Benchmark for C4H16Cl2N2O10 (P21/c)

### Volume
| source | value | notes |
|---|---|---|
| r²SCAN+rVV10 | 8.62 Å³/atom | calculated |
| lab | 9.26 Å³/atom | 293 K, diffraction |